Calculated properties

compound  space group  case  functional  remark  result  experiment
Li2ZrTeO6  R3, no. 146  -  HSEsol  -  calculated largest energy gap near the Fermi level 4.665 eV; calculated ε(lowest unoccupied) − ε(highest occupied) 4.665 eV  band gap = 4.08 eV
ordered Ge0.5Si0.5O2  I-4, no. 82  neutral Ge on the Si site, 30-atom cell  HSE06@PBE  -  calculated largest energy gap near the Fermi level 6.205 eV; calculated ε(lowest unoccupied) − ε(highest occupied) 6.205 eV  -
ordered Mg0.5Zn0.5O  R3m, no. 160  neutral Mg-site vacancy, 28-atom cell  PBE  -  calculated largest energy gap near the Fermi level 1.837 eV; calculated ε(lowest unoccupied) − ε(highest occupied) 0.000 eV  Mg0.5Zn0.5O (alloy): band gap = 4.5 eV (film, metastable solid solution)
In2GaAlP4  Pmm2, no. 25  neutral In on the Ga site, 32-atom cell  HSE06@PBE  -  calculated largest energy gap near the Fermi level 1.932 eV; calculated ε(lowest unoccupied) − ε(highest occupied) 1.932 eV  undoped Al0.25Ga0.25In0.5P (alloy, F-43m): band gap = 2.25 eV (disordered alloy, at direct-indirect crossover composition)
ordered Cd0.5Zn0.5S  R3m, no. 160  -  PBEsol  -  calculated largest energy gap near the Fermi level 1.264 eV; calculated ε(lowest unoccupied) − ε(highest occupied) 1.264 eV  -
LaYAl2O6  R32, no. 155  Ba dopant on an Y site, 1 in 4  RPBE  -  calculated largest energy gap near the Fermi level 4.383 eV; calculated ε(lowest unoccupied) − ε(highest occupied) 0.000 eV  -
ordered Hf0.25Zr0.75O2  Pmm2, no. 25  -  HSE06@PBE  -  calculated largest energy gap near the Fermi level 6.159 eV; calculated ε(lowest unoccupied) − ε(highest occupied) 6.159 eV  -
GeSi5  P-3m1, no. 164  neutral Ge on the Si site (site 1 of 5), 48-atom cell  GFN1-xTB (tight binding)  -  calculated largest energy gap near the Fermi level 0.370 eV; calculated ε(lowest unoccupied) − ε(highest occupied) 0.370 eV  -
ordered Mg0.25Zn0.75O  P3m1, no. 156  Sn dopant on a Zn site (site 1 of 6), 4.17% Sn  HSE06  -  calculated largest energy gap near the Fermi level 1.436 eV; calculated ε(lowest unoccupied) − ε(highest occupied) 0.711 eV  Mg0.25Zn0.75O (alloy, P63mc): band gap = 3.83 eV (film, optical absorption)
Mg2ZnO3  P-3m1, no. 164  under +1.2% of biaxial strain in the (0001) plane ({111} on the underlying cubic axes)  LAK  -  calculated largest energy gap near the Fermi level 4.298 eV; calculated ε(lowest unoccupied) − ε(highest occupied) 4.298 eV  -
ZrSSe  -  2D slab  HSEsol  -  calculated largest energy gap near the Fermi level 1.328 eV; calculated ε(lowest unoccupied) − ε(highest occupied) 1.328 eV  -
ordered Sc0.75In0.25N  Pmmm, no. 47  neutral N-site vacancy (site 2 of 3), 32-atom cell  r2SCAN  -  calculated largest energy gap near the Fermi level 0.647 eV; calculated ε(lowest unoccupied) − ε(highest occupied) 0.000 eV  -
wurtzite AlN  P63mc  Si substituting for N, 1 in 18  PBE0  -  calculated largest energy gap near the Fermi level 2.207 eV; calculated ε(lowest unoccupied) − ε(highest occupied) 0.000 eV; net spin magnetisation per cell 1 Bohr magnetons; maximum local spin moment 0.231 Bohr magnetons  undoped AlN (wurtzite, P63mc): band gap = 6.28 eV (300 K)
ordered Ge0.125Si0.875  P-4m2, no. 115  B dopant on a Si site (site 4 of 4), under -3% of biaxial strain in the (001) plane, 1 in 28  PBE  -  calculated largest energy gap near the Fermi level 0.261 eV; calculated ε(lowest unoccupied) − ε(highest occupied) 0.000 eV  -
Zr3PtS8  R-3m, no. 166  -  PBE0@PBE  -  calculated largest energy gap near the Fermi level 1.818 eV; calculated ε(lowest unoccupied) − ε(highest occupied) 1.818 eV  -
Ba2SrTi3O9  Cm, no. 8  -  PBEsol0  -  calculated largest energy gap near the Fermi level 4.510 eV; calculated ε(lowest unoccupied) − ε(highest occupied) 4.510 eV  -
ordered Mg0.5Hg0.5Te  R3m, no. 160  neutral Te-site vacancy (next to 1 Hg and 3 Mg), 28-atom cell  PBEsol  -  calculated largest energy gap near the Fermi level 0.570 eV; calculated ε(lowest unoccupied) − ε(highest occupied) 0.570 eV  -
copper diphosphide  P21/c, no. 14  neutral Cu self-interstitial, 24-atom cell  PBE+D3(BJ)  -  calculated largest energy gap near the Fermi level 0.451 eV; calculated ε(lowest unoccupied) − ε(highest occupied) 0.000 eV  undoped CuP2 (P21/c): band gap = 1.55 eV (optical absorption edge at room temperature)
3C-silicon carbide  F-43m, no. 216  In dopant on a Si site, 1 in 16  PBEsol  -  calculated largest energy gap near the Fermi level 1.257 eV; calculated ε(lowest unoccupied) − ε(highest occupied) 0.000 eV  undoped SiC (β (cubic, 3C), F-43m): band gap = 2.3 eV
half-Heusler ZrPtSn  -  -  LDA  -  calculated largest energy gap near the Fermi level 0.992 eV; calculated ε(lowest unoccupied) − ε(highest occupied) 0.992 eV  -
Ba3SrS4  Pm-3m  neutral Sr vacancy, 32-atom cell  HSE06  -  calculated largest energy gap near the Fermi level 3.031 eV; net spin magnetisation per cell 2 Bohr magnetons; maximum local spin moment 0.104 Bohr magnetons  -
ordered Ge0.2Si0.8  C2/m, no. 12  As dopant on a Ge site, 1 in 6  PBEsol  -  calculated largest energy gap near the Fermi level 0.349 eV; calculated ε(lowest unoccupied) − ε(highest occupied) 0.000 eV  Ge0.2Si0.8 (alloy, amorphous): optical gap = 1.62 eV (film, hydrogenated (a-Si1-xGex:H), glow discharge)
MgZnSiO4  I212121  neutral Si vacancy, 28-atom cell  PBE0@PBE  doubtful  calculated largest energy gap near the Fermi level 2.751 eV  -
2H β-gallium selenide  -  under +2.4% of biaxial strain in the (0001) plane  HSE06  -  calculated largest energy gap near the Fermi level 1.179 eV; calculated ε(lowest unoccupied) − ε(highest occupied) 1.179 eV  unstrained GaSe (P63/mmc): band gap = 2.0 eV